Calculated properties

[DFT (PBE)] Mn2OSe (R-3m): density of states within about 0.2 eV of the Fermi energy = 0.448 states/eV per atom, mean magnitude of the group velocity on the Fermi surface = 3.692 10⁵ m/s, spin polarization near the Fermi level = 6.51 %, largest on-site spin moment = 3.763 Bohr magnetons
[DFT (PBE)] NbCrN (P4/nmm), -1% biaxial strain in the (001) plane: lowest ω_opt(Γ) (< 0 if imaginary) = 137.7 1/cm
[PBE+D3(BJ)] In4As3P (P-43m, no. 215): lowest ω_opt(Γ) (< 0 if imaginary) = 40.48 1/cm
[Tersoff (force field)] SiGe7 (Amm2, no. 38), -1% uniaxial strain parallel to [010] (remark: without LO-TO splitting): highest Γ-point phonon frequency = 421 1/cm
[SevenNet-0+D3(BJ) (machine-learned potential)] PbTaSbO6 (F-43m): formation energy = -1.9 eV/atom
[MACE-MPA-0 (machine-learned potential)] AlB7N8 (Imm2, no. 44) (remark: doubtful: it includes the strain energy of another functional's geometry): formation energy = -1.1 eV/atom
[DFT (PBEsol)] cobalt ferrite (Fd-3m, no. 227), (001) plane strained biaxially by +1.5%, remaining dimensions unchanged: avg. NN distance rNN = 1.918 Å, minimum first-shell distance around Co = 1.912 Å, maximum distance from Co to its first-shell neighbors = 1.912 Å
[PET-MAD-S 1.6 (machine-learned potential)] ZrTaN2 (P-6m2, no. 187): lowest ω_opt(Γ) (< 0 if imaginary) = 153.6 1/cm
[PBE+D3(BJ)] ZrPt3Se8 (P2/m, no. 10), at 2 GPa: volume = 21 Å3/atom
[DFT (PBEsol)] nickel monosilicide (Pmmn, no. 59) (remark: without LO-TO splitting): highest Γ-point phonon frequency = 416 1/cm; vs experimental value: NiSi (Pnma): highest zone-centre phonon = 398 cm⁻¹ (film, Raman scattering at room temperature)
[DFT (PBE)] SrCoSi2 (I4/mmm, no. 139), at 4 GPa: density of states within about 0.2 eV of the Fermi energy = 0.438 states/eV per atom
[DFT (PBE)] MgCd2S3 (Pmn2_1, no. 31) (remark: doubtful: it includes the strain energy of another functional's geometry): formation energy = -0.9 eV/atom
[SevenNet-0 (machine-learned potential)] Pb5CdSe6 (C2/m): volume = 29 Å3/atom
[r2SCAN meta-GGA] hexagonal germanium dioxide: total-energy difference E − E_P3221 = 0.00 meV atom⁻¹
[r2SCAN meta-GGA] CsZnF3 (Pm-3m) (remark: without LO-TO splitting): highest Γ-point phonon frequency = 298 1/cm
[DFT (PBEsol)] K4BeP2 (R-3m, no. 166): formation energy = -0.4 eV/atom